At the HSE06 level, orthorhombic AgScTe₂O₈(010) (Cmmm) (10.7 Å film) shows an ionisation energy of 6.7 eV.
At the LDA level, a freestanding sheet of orthorhombic zirconium(IV) fluoride (Ccce) (1 layer) shows an ionisation energy of 10.2 eV.
According to sX-LDA, monoclinic Cd₂Mg₂S₃Se(010) (Cm) (8.2 Å film) has an ionisation energy of 6.8 eV.
According to rev-vdW-DF2, monoclinic ZrRb₂Cl₄Br₂(010) (C2/m) (14.5 Å film) has an ionisation energy of 7.1 eV.
According to r2SCAN, NiAs-type baria(11-20) (3.7 Å film) has an ionisation energy of 2.0 eV. In the lab, BaO (Fm-3m) shows an ionisation energy of 5 eV (photoemission threshold).
According to HSE06, a neutral Bi vacancy (next to 3 I, 2 S and 1 Te) in a sheet of Bi2STeI2 (36-atom cell) (remark: doubtful) has an ionisation energy of 6.1 eV.
At the r2SCAN level, tetragonal AgSrTeF(100) (P4/nmm) (6.4 Å film) shows an ionisation energy of 3.3 eV.
According to HSE06, the (010) surface of InGa2Al2Sb5 (Cm) (4.4 Å film) has an ionisation energy of 5.3 eV.
At the N12 level, rhombohedral NiGeO₃(0001) (R-3) (18.2 Å film) shows an ionisation energy of 5.2 eV.
According to r2SCAN+rVV10, monoclinic GaKSe₂(001) (C2/c) (10.7 Å film) has an ionisation energy of 5.6 eV.
At the r2SCAN level, monoclinic thallous carbonate(001) (C2/m) (19.2 Å film) shows an ionisation energy of 5.8 eV.
At the r2SCAN+D3(BJ) level, orthorhombic gallium monosulfide(100) (Pnnm) (10.4 Å film) shows an ionisation energy of 5.9 eV. Experimentally, GaS (P63/mmc) has an ionisation energy of 6.5 eV (ultraviolet photoemission in ultrahigh vacuum).
At the PBEsol level, monoclinic aluminium oxide(001) (C2/c) (11.6 Å film) shows an ionisation energy of 6.4 eV.
At the PBEsol level, tetragonal Cr₂CaSrO₈(100) (I-4m2) (11.1 Å film) shows an ionisation energy of 7.3 eV.
At the HSE06 level, orthorhombic CuAgCs₂O₄(010) (Amm2) (10.4 Å film) shows an ionisation energy of 4.7 eV.
At the PBEsol level, monoclinic Ga₃InN₂Sb₂(010) (Cm) (5.7 Å film) shows an ionisation energy of 5.0 eV.
At the PBEsol level, rhombohedral SnPb₄Se₄Te(11-20) (R-3m) (8.7 Å film) shows an ionisation energy of 4.6 eV.
At the MS0 level, the (010) surface of CsMgInAs2 (C2/m) (4.4 Å film) shows an ionisation energy of 4.1 eV.
At the HISS level, monoclinic B₅P₂AsSb₂(100) (C2) (7.7 Å film) shows an ionisation energy of 5.3 eV.
According to revTPSS, trigonal ReAcMgO₆(11-20) (P312) (5.2 Å film) has an ionisation energy of 6.2 eV.
At the HSE06+D3 level, a freestanding sheet of orthorhombic SnHfS₄ (Pmc2₁) (3 layers) shows an ionisation energy of 7.2 eV.
According to LDA, trigonal Ru₂CaO₆(11-20) (P-31m) (10.4 Å film) has an ionisation energy of 5.6 eV.
According to MVS, a neutral S vacancy (site 9 of 9) in a sheet of HfSn4S9Se (30-atom cell) has an ionisation energy of 5.8 eV.
According to LDA, a freestanding sheet of trigonal Mn₂CdBr₆ (P-31m) (2 layers) has an ionisation energy of 6.1 eV.